We ran r²SCAN+rVV10 on Ge7SiAs8Se8 (space group Fdd2, #43) and found that its mean atomic volume is 25.6 Å³ per atom.
When the tin tantalum sulfide SnTaS2 (space group P-6m2, #187) is calculated with r²SCAN+rVV10, the mean atomic volume is 20.7 Å³ per atom. As measured, SnTaS2 (P63/mmc) has a volume of 20.49 Å³/atom (diffraction).
We ran r²SCAN on K2Be3SiAs4 (space group C222, #21) and found that its mean atomic volume is 20.4 Å³ per atom.
We ran r²SCAN+rVV10 on Na2H(OH) (space group P21/m) and found that its mean atomic volume is 11.5 Å³ per atom.